Nb4CoP in P4/mcc, #124, boron-for-phosphorus substitution, 1 in 4 | DFT (r2SCAN) | a: 6.089 Å | cell parameter along the c axis: 4.964 Å | doped-site bond distance d_avg, averaged over the 10 nearest neighbours: 2.532 Å | ΔV_atom/V_atom: -1.566 %
Ta4Pt5Zn in P4/mmm | DFT (r2SCAN) | a: 2.821 Å | cell parameter along the c axis: 19.80 Å | D_calc: 18.60 g/cc | ⟨d_NN⟩: 2.780 Å | min. internuclear distance: 2.696 Å
K2HgSnSe4 in I-42m, #121 | hybrid DFT (HSE06) | a: 8.190 Å | cell parameter along the c axis: 7.060 Å | D_calc: 5.003 g/cc | ⟨d_NN⟩: 2.795 Å | min. internuclear distance: 2.546 Å [measured: a = 8.068, c = 6.95 Å (diffraction); K2HgSnSe4 (tetragonal): density 5.237 g/cm³ (calculated from X-ray cell)]
Sn4Ge5Si7 in Cm, P substituting for Si (site 1 of 7), 1 in 14 | DFT (r2SCAN) | a: 27.73 Å | b-axis length: 4.085 Å | cell parameter along the c axis: 7.098 Å | doped-site bond distance d_avg, averaged over the 4 nearest neighbours: 2.519 Å | ΔV_atom/V_atom: -0.114 %
In4GaAl2N7 in Cm, #8, tin-for-indium substitution (site 1 of 4), 1 in 8 | DFT (r2SCAN) | a: 14.65 Å | b-axis length: 3.344 Å | cell parameter along the c axis: 8.268 Å | doped-site bond distance d_avg, averaged over the 4 nearest neighbours: 2.092 Å | ΔV_atom/V_atom: 0.646 %
PuOF in P4/nmm, #129 | DFT (PBEsol) | a: 3.911 Å | cell parameter along the c axis: 5.638 Å | D_calc: 10.74 g/cc | ⟨d_NN⟩: 2.376 Å | mean nearest-neighbour (NN) distance of oxygen for a coordination number of 4: 2.293 Å [measured: a = 4.05, c = 5.72 Å (PbFCl type); PuOF (fcc, Fm-3m): density 9.76 g/cm³]
TaSiC2 in R3m, #160 | DFT (r2SCAN) | a: 3.213 Å | cell parameter along the c axis: 65.78 Å
cubic Hf3N4 in I-43d, #220 | DFT (PBEsol) | a: 6.651 Å [measured: a = 6.701 Å (Th3P4 type)]
CaPdGa2Ge in I4mm, #107 | DFT (r2SCAN) | a: 4.110 Å | cell parameter along the c axis: 11.31 Å
ZrSe3 in P2_1/m, #11 | r2SCAN+D3(BJ) | a: 5.426 Å | b-axis length: 3.759 Å | cell parameter along the c axis: 9.476 Å | D_calc: 5.687 g/cc | ⟨d_NN⟩: 2.540 Å | lattice angle β of the conventional cell: 97.46 ° [measured: a = 5.415, b = 3.753, c = 9.473 Å (295 K, powder X-ray diffraction, on the paper's own axes)]
Tl3BO3 in P6_3/m, #176 | DFT (r2SCAN) | a: 9.319 Å | cell parameter along the c axis: 3.732 Å [measured: a = 9.275, c = 3.775 Å (diffraction)]
BaAu in Pnma, #62 | DFT (PBEsol) | a: 8.246 Å | b-axis length: 4.881 Å | cell parameter along the c axis: 6.313 Å | D_calc: 8.739 g/cc | ⟨d_NN⟩: 3.180 Å | min. internuclear distance: 3.011 Å [measured: a = 8.331, b = 4.931, c = 6.393 Å (diffraction, on the paper's own axes)]
Sr3AsSb in Pmmn, #59 | DFT (r2SCAN) | a: 4.774 Å | b-axis length: 7.666 Å | cell parameter along the c axis: 9.770 Å | D_calc: 4.268 g/cc | ⟨d_NN⟩: 3.178 Å | mean nearest-neighbour (NN) distance of arsenic for a coordination number of 7: 3.176 Å
LiSr4B3N6 in Im-3m, #229, lanthanum-for-strontium substitution, 1 in 16 | DFT (r2SCAN) | a: 7.462 Å | doped-site bond distance d_avg, averaged over the 6 nearest neighbours: 2.600 Å | ΔV_atom/V_atom: 0.667 %
Co6Pd in P-3m1, #164 | DFT (PBEsol) | a: 2.523 Å | cell parameter along the c axis: 28.23 Å
La4InCl5 in P-1, #2 | DFT (r2SCAN) | a: 4.078 Å | b-axis length: 9.048 Å | cell parameter along the c axis: 9.393 Å